{"compound": "tetragonal Fe6CoPt", "space_group": "P4/mmm", "method": "GGA-PBEsol", "magnetic moment per atom [μ_B/atom]": 2.26}
{"compound": "orthorhombic YAlO3", "space_group": "Imma", "system": "-1.5% uniaxial strain along [100]", "method": "GLLB-SC", "remark": "doubtful", "harmonic mean of the directional hole effective masses [m0]": 1.054}
{"compound": "monoclinic Fe2GaN", "space_group": "P21", "system": "+2% biaxial strain in the (010) plane", "method": "GGA-PBEsol", "lattice parameter a [Å]": 4.449, "length of lattice vector b [Å]": 4.570, "length of lattice vector c [Å]": 4.477, "theoretical density [g cm⁻³]": 7.650, "average distance from each atom to its closest neighbor [Å]": 1.938, "shortest bond length from Ga to its first coordination sphere [Å]": 2.191}
{"compound": "WSSe", "space_group": "P-3m1", "method": "optB88-vdW", "cell volume per atom [Å^3/atom]": 20.0}
{"compound": "trigonal MgZnSe2", "space_group": "P3m1", "method": "r²SCAN", "cell volume per atom [Å^3/atom]": 24.5}
{"compound": "monoclinic Pb8Cd2S5Te5", "space_group": "Cm", "system": "+1% uniaxial strain along [100]", "method": "GGA-PBE", "me* [m0]": 0.27}
{"compound": "rhombohedral Ge2BiSbS5", "space_group": "R3m", "method": "r²SCAN+rVV10", "theoretical density [g cm⁻³]": 5.018, "average distance from each atom to its closest neighbor [Å]": 2.622, "lattice parameter a [Å]": 3.842, "length of lattice vector c [Å]": 49.42}
{"compound": "rock-salt ZnSe", "method": "SevenNet-l3i5 (machine-learned potential)", "cell volume per atom [Å^3/atom]": 19.4, "expt.": "ZnSe (F-43m): volume = 22.55 Å³/atom (diffraction)"}
{"compound": "cubic Ba2CoWS6", "space_group": "Fm-3m", "system": "at 8 GPa", "method": "AM05", "magnetic moment per atom [μ_B/atom]": 0.08}
{"compound": "Ti2Si3C5", "space_group": "P3m1", "system": "+2.4% uniaxial strain along [1-100]", "method": "GGA-PBE", "remark": "doubtful", "harmonic mean of the directional hole effective masses [m0]": 0.682}
{"compound": "monoclinic Ga3AlN4", "space_group": "Pm", "system": "+1.2% uniaxial strain along [010]", "method": "GGA-PBEsol", "maximum distance from N to its first-shell neighbors [Å]": 1.963, "average strain perpendicular to the loading direction [%]": -0.294}
{"compound": "ZnAl2SnO6", "space_group": "P-3m1", "method": "PBE+D3(BJ)", "lattice parameter a [Å]": 3.114, "length of lattice vector c [Å]": 13.48, "theoretical density [g cm⁻³]": 4.899, "average distance from each atom to its closest neighbor [Å]": 1.899}
{"compound": "orthorhombic MnRuPd2", "space_group": "Pmmm", "method": "GGA-PBEsol", "remark": "not the ground state", "magnetic moment per atom [μ_B/atom]": 0.90}
{"compound": "monoclinic Cd2Zn3Se2Te3", "space_group": "Cm", "method": "r²SCAN", "ΔEf [eV/atom]": -0.64}
{"compound": "CdI2-type NiTe2", "system": "-1% uniaxial strain along [0001]", "method": "PBE+D3(BJ)", "lattice parameter a [Å]": 3.846, "length of lattice vector c [Å]": 5.068, "theoretical density [g cm⁻³]": 8.029, "average distance from each atom to its closest neighbor [Å]": 2.575, "shortest bond length from Te to its first coordination sphere [Å]": 2.575, "maximum distance from Te to its first-shell neighbors [Å]": 2.575, "expt.": "unstrained NiTe2 (P-3m1): a = 3.86, c = 5.27 Å (single crystal, single-crystal X-ray diffraction); unstrained NiTe2 (melonite, P-3m1): density = 7.73 g/cm³ (natural mineral, composition may vary towards NiTe)"}
{"compound": "cubic VO", "method": "LDA (VWN)", "remark": "not the ground state; doubtful", "DOS near EF (about ±0.2 eV) [states/eV per atom]": 1.232, "⟨vF⟩ [10⁵ m/s]": 4.261}
{"compound": "YBaCuMnO5", "space_group": "P4mm", "method": "MACE-MPA-0 (machine-learned potential)", "cell volume per atom [Å^3/atom]": 13.2}
{"compound": "WMoSe3Te", "space_group": "P3m1", "method": "HSE06@PBE", "calculated E_gap [eV]": 1.07}
{"compound": "monoclinic YGa3N4", "space_group": "Pc", "system": "on the lattice of InGa3N4", "method": "GLLB-SC", "me* [m0]": 0.24}
{"compound": "monoclinic BiSbTe3", "space_group": "C2/m", "system": "C2/m order with 67% unlike pairs", "method": "MACE-MPA-0+D3(BJ) (machine-learned potential)", "ΔEf [eV/atom]": -0.20}
{"compound": "trigonal BaK2S2", "space_group": "P-3m1", "method": "GGA-PBEsol", "bulk modulus B [GPa]": 28}
{"compound": "rhombohedral In5P4As", "space_group": "R3m", "method": "GGA-PBEsol", "remark": "doubtful: it includes the strain energy of another functional's geometry", "ΔEf [eV/atom]": -0.19}
{"compound": "FeSe", "system": "nanosheet, +1.6% biaxial strain in its plane", "method": "GGA-PBE", "remark": "doubtful", "DOS near EF (about ±0.2 eV) [states/eV per atom]": 0.639, "strain energy [meV per atom]": 3.866, "average in-plane stress σ2D (+ tensile, − compressive) [N/m]": 1.227}
{"compound": "monoclinic SnMgGe2N4", "space_group": "Cm", "system": "+2.4% biaxial strain in the (001) plane", "method": "GGA-PBE", "remark": "doubtful: the k-points may have missed a band edge, or a crossing of bands", "me* [m0]": 0.63}